Measurements on TaO2F (perovskite-type with empty A site, Pm-3m) find a band gap of 4.1 eV (powder, diffuse reflectance). TaO2F (tantalum dioxyfluoride) (P4/mmm) was studied in HSE06, where its theoretical minimum direct band gap equals 4.07 eV. Al2VBO6 (Pnma) was studied in r²SCAN+U, where its K0 equals 222 GPa.